Calculated properties

PBEsol predicts that Mo2Co (I4/mcm) (-2.25% uniaxial strain along [110]) has a density of states N(E) averaged over approximately EF ± 0.2 eV of 1.074 states/eV per atom, a strain energy of 6.158 meV per atom and an axial stress under uniaxial loading (tensile positive) of -6.573 GPa. r²SCAN gives GeSnTe2 (P4/mmm) (+3% shear strain between [001] and [110]) a strain energy of 1.936 meV per atom and a stress in shear of 0.699 GPa. LDA predicts that TaNbO5 (P4/nmm) (remark: doubtful: it includes the strain energy of another functional's geometry) has an E_f of -3.05 eV per atom. PBEsol gives Nb2AsP (Cm) (+1.5% uniaxial strain along [001]) a cell volume per atom of 16.4 Å³/atom. PBEsol gives Co5Ni7 (Cmmm) (remark: without LO-TO splitting) a highest-frequency Γ mode without LO–TO splitting of 293 cm⁻¹. r²SCAN predicts that HfSiC2 (R3m) (+1.5% uniaxial strain along [0001]) has a median optical transition energy of 4.817 eV, a strain energy of 3.173 meV per atom and an axial stress under uniaxial loading (tensile positive) of 5.249 GPa. r²SCAN gives KCaHgSb (P-43m) (on the lattice of KBaHgSb) an average distance from each atom to its closest neighbor of 3.441 angstrom and a mean bond length between the Ca site and its 8 nearest neighbours of 3.462 angstrom. PBEsol predicts that Hf2NbGa2 (P4/mbm) has an E_f of -0.46 eV per atom. r²SCAN predicts that Pt2CoAl4 (P4/mmm) has an E_f of -0.91 eV per atom. r²SCAN gives Co7Ni (I4/mmm) (on the lattice of Co7Ir) a magnetization M of 1.78 μ_B/atom. PBEsol gives Au6In (R-3) (at 5 GPa) a cell volume per atom of 17.3 Å³/atom. HSEsol predicts that CdAs2 (I4122) (-0.8% biaxial strain in the (100) plane) has a calculated band gap Eg of 0.89 eV. As measured, unstrained CdAs2 (I4122) has a band gap of 1.0 eV (approximate value, crystalline). optB88-vdW predicts that PtSeO4 (Cmcm) (at 7.5 GPa) has an average electron effective mass of 0.49 m_0. HSE06+D3 predicts that Bi4SeSTe4 (Pm) has a cell volume per atom of 32.5 Å³/atom. v2-sregTM predicts that InVF6 (Fm-3m) (on the lattice of LuVF6) (remark: doubtful: the average over energy may be far from the value at the Fermi level itself, and can even change the other way) has a density of states N(E) averaged over approximately EF ± 0.2 eV of 1.014 states/eV per atom. r²SCAN gives Sr2MnBr6 (R-3) (remark: doubtful: it includes the strain energy of another functional's geometry) an E_f of -2.10 eV per atom. rVV10 gives C14H24Si2 (C2/m) (at 1 GPa) a cell volume per atom of 8.9 Å³/atom. In the lab, C14H24Si2 (C2/m) at ambient pressure shows a volume of 10.27 Å³/atom (173 K, diffraction). r²SCAN gives Ir2Pt7 (P-31m) a density of states N(E) averaged over approximately EF ± 0.2 eV of 1.587 states/eV per atom, a modulus of rigidity (Hill average) of 87.85 GPa, a Hill-averaged Young's modulus of 239.7 GPa, an elastic constant C11 of 410.1 GPa, an elastic constant C12 of 249.0 GPa and an elastic constant C13 of 224.0 GPa. rev-vdW-DF2 predicts that TeSO4 (C2/c) (at 2 GPa) has a cell volume per atom of 16.4 Å³/atom. SevenNet-l3i5 (machine-learned potential) predicts that W3MoN4 (Fmm2) has an E_f of -0.18 eV per atom. PBEsol predicts that Zr2BAs (Cmcm) (remark: without LO-TO splitting) has a highest-frequency Γ mode without LO–TO splitting of 493 cm⁻¹. TASK gives chalcopyrite CdSiAs2 (+2% uniaxial strain along [001]) a calculated band gap Eg of 1.74 eV. Experiment gives CdSiAs2 (chalcopyrite, I-42d) a band gap of 1.52 eV (300 K, direct, undoped). vdW-DF gives Zn5Ir6Al (Immm) (+2% uniaxial strain along [100]) a density of states N(E) averaged over approximately EF ± 0.4 eV of 0.695 states/eV per atom. HSE06+D3(BJ) predicts that C6H18B3Cl6N3Ge3 (R3c) (remark: without LO-TO splitting) has a highest-frequency Γ mode without LO–TO splitting of 3622 cm⁻¹.